Calculated properties

Na<sub>2</sub>ScSbSe<sub>4</sub> [No. 10] was studied in r2SCAN meta-GGA, where its static dielectric constant ε<sub>0</sub> equals 31. Sc2SeS [R3m] was studied in DFT (PBEsol), where its elastic stiffness c13 equals 72.36 GPa, its elastic stiffness c33 equals 177.0 GPa, its elastic stiffness c44 equals 68.19 GPa, its Poisson's ratio ν<sub>H</sub> in the Hill approximation equals 0.260, its longitudinal wave speed c<sub>L</sub> in a polycrystal equals 6.212 km/s and its transverse wave speed c<sub>T</sub> in a polycrystalline solid equals 3.539 km/s. Within OFR2, FeSi<sub>2</sub> [No. 225] is found to have a mean atomic volume of 13 Å3/atom. Experimentally, FeSi2 (P4/mmm) has a volume of 12.47 Å³/atom (diffraction). Li2AgSn [F-43m] was studied in HISS, where its mean atomic volume equals 18 Å3/atom. When it is measured, the volume is 17.58 Å³/atom (diffraction). Within DFT (PBEsol), Ga<sub>2</sub>B<sub>4</sub>As<sub>3</sub>Sb<sub>3</sub> [No. 156] is found to have a Debye temperature derived from elastic moduli of 425.0 K. K<sub>2</sub>HgSnSe<sub>4</sub> [No. 121] (-3% biaxial strain in the (001) plane) was studied in SG4, where its calculated direct gap E<sub>g</sub>,dir equals 1.494 eV. PtZn<sub>3</sub> [No. 187] was studied in MACE-MPA-0 (machine-learned potential), where its softest optical mode frequency at q = 0 (negative if unstable) equals 60.22 1/cm. Sn<sub>6</sub>STe<sub>5</sub> [No. 164] was studied in B3LYP, where its mean atomic volume equals 33 Å3/atom. Within SevenNet-l3i5 (machine-learned potential), Zr2Fe2Ga [C2/m] is found to have a highest zone-center phonon frequency of the computed cell of 297.8 1/cm. Within HSE06 hybrid DFT, Mn<sub>2</sub>AlB<sub>2</sub> MAB phase (-2% uniaxial strain along [100]) is found to have a magnetic moment per atom of 0.2 μB per atom. SnSiO4 [I-4] was studied in MACE-MPA-0 (machine-learned potential), where its E<sub>f</sub> equals -2.2 eV per atom. GaCl<sub>2</sub>Br [No. 12] (at 6 GPa) was studied in r2SCAN+D3(BJ), where its a equals 11.01 Å, its lattice parameter b equals 6.318 Å, its c-axis lattice parameter equals 6.563 Å, its density ρ equals 3.892 g/cm3, its distance from bromine to the closest atom in its first coordination shell equals 2.246 Å and its longest Br bond length in the first coordination shell equals 2.246 Å. La<sub>2</sub>NbAsO<sub>8</sub> [No. 119] (+1% biaxial strain in the (100) plane) was studied in GW (G₀W₀@HSE06), where its calculated direct gap E<sub>g</sub>,dir equals 7.113 eV. Pt2SnPdSe8 [P-1] was studied in rVV10, where its compression modulus equals 50 GPa. Rb<sub>2</sub>LiAlF<sub>6</sub> [No. 164] (-1% biaxial strain in the (11-20) plane) was studied in DFT (PBEsol), where its mean atomic volume equals 15 Å3/atom. HfTiCu [No. 107] was studied in PET-OMat-S (machine-learned potential), where its mean atomic volume equals 17 Å3/atom.